{"compound": "Ruddlesden-Popper Sr₂SnO₄", "space_group": "#139", "system": "+0.5% biaxial strain in the (001) plane", "method": "GGA-PBEsol", "hole conductivity effective mass (directional harmonic mean) [m₀]": 1.305, "strain-induced change in total energy [meV per atom]": 0.398, "mean in-plane stress σ∥ (positive = tensile) [GPa]": 1.081}
{"compound": "NbMn3Ag2C", "space_group": "Fd-3m", "method": "GGA-PBE", "enthalpy of formation [eV/atom]": 0.59}
{"compound": "ZrTiSiGe", "space_group": "#25", "method": "r²SCAN", "enthalpy of formation [eV/atom]": -0.52}
{"compound": "Sc₂AlBi₃", "space_group": "#187", "method": "GGA-PBEsol", "average DOS within approximately ±0.2 eV of the Fermi level [states/eV per atom]": 0.358}
{"compound": "ordered In₀.₈Al₀.₂As", "space_group": "#8", "system": "-1.5% uniaxial strain along [010]", "method": "PET-OMAD-S (machine-learned potential)", "cell volume per atom [Å3/atom]": 26.9}
{"compound": "In₂Ga₈As₅Sb₅", "space_group": "#8", "system": "-2% biaxial strain in the (001) plane", "method": "GGA-PBEsol", "cell volume per atom [Å3/atom]": 26.0}
{"compound": "zircon-type ScPO4", "space_group": "I41/amd", "method": "HSE06", "computed E_gap [eV]": 6.72, "experiment": "band gap 7.2 eV"}
{"compound": "beta-Y2Si2O7", "space_group": "C2/m", "method": "GGA-PBEsol", "Debye temperature derived from elastic moduli [K]": 544.5}